Computed values

## TiMo$_{2}$SiC$_{4}$ in P3m1
HSE results
mean density of states in a window of roughly ±0.2 eV centred on E$_{F}$: 0.391 states/eV per atom

## calcium stannate in R-3
HSE results
cell length a: 5.500 Å
c: 15.36 Å
ρ: 5.120 g cm⁻³
average distance from each atom to its closest neighbor: 2.101 Å
shortest Ca nearest-neighbour distance: 2.295 Å
longest Ca–X distance (X = first-shell neighbor): 2.469 Å
lab value: a = 5.487, c = 15.287 Å (diffraction); CaSnO3 (perovskite type, Pnma): density 5.572 g/cm³ (X-ray cell volume)